Computed values

formula	space group	case	method	volume per atom [Å3/atom]	observed
BeCd3Te4	Amm2, orthorhombic	-	PET-OMat-S (machine-learned potential)	33	-
ordered MgSn0.5Ge0.5N2	Pmn2_1, orthorhombic	-0.5% uniaxial strain along [100]	PBEsol	13	-
Zr4PtCu	I422	-	HSE06	20	-
AsGe	I4mm, tetragonal	-	PBEsol	20	-
CN2Ni	P-6m2, hexagonal	-	PBEsol	9	CN2Ni (P63/mmc): volume = 9.98 Å³/atom (293 K, diffraction)
Hg4S3Te	Amm2	-	HSE12s	28	-
WNi4	I4/m	-	HSE06	11	volume = 11.67 Å³/atom (diffraction)
Ga4BAs5	R3m	-	PET-OMat-S (machine-learned potential)	22	-
GaTi3Zn2	P-3m1, trigonal	-	PBEsol	15	-
NiSe	P42/mmc	-	AM05	18	NiSe (P63/mmc): volume = 15.55 Å³/atom (diffraction)
K2HfH6	P-62m	-	MS2	12	-
Al5InN6	P3m1, trigonal	-	HSE06	11	-
Mo2RuTi2	I4/mmm, tetragonal	-	rMS-RPBEl	15	-
In2B2AsP3	Pm	-	LDA	18	-
NbMnRuIr	F-43m	-0.5% biaxial strain in the (111) plane	PBEsol	15	-
Co2Hf2MoTa	Fmm2, orthorhombic	-	PBEsol	15	-
AuCaCuLa	P3m1, trigonal	-	HSE03+SOC	27	-
GaNbF6	Fm-3m	-	PBEsol	22	-
ordered Ge0.5Si0.5O2	P2_1/c, monoclinic	-	r2SCAN+D3(BJ)-ATM	8	-
AgInZn	P-6m2, hexagonal	-	WC	19	-
bcc Li	-	+2.4% uniaxial strain along [001]	HISS	21	unstrained Li (Im-3m): volume = 21.61 Å³/atom (293 K, diffraction)
Ge2HfMo	R-3m, rhombohedral	-	PBEsol	18	-
SrIBr	Pnma	-	PBEsol	32	-
AgBa2P	R3m, rhombohedral	-	r2SCAN	38	-
Sn2S3Se	P-1	-0.8% biaxial strain in the (100) plane	r2SCAN+D3(BJ)	24	-
Al4NP2Sb	P-4m2, tetragonal	-	PBEsol	19	-
MoSi2-type Al2Fe	-	-	optPBE-vdW	13	-
PdCuAsSe	P4/nmm	-	OFR2	22	-
Si2Zr	P2_1/m, monoclinic	-	HSE06	17	Si2Zr (Cmcm): volume = 16.79 Å³/atom (diffraction)
Ba6S8Zr	Fm-3m, cubic	-	PBEsol	32	-
Sc2Pd3Sn2	R3m	-	HSE06	19	-
Ba2CuO3	Immm	-	r2SCAN	17	-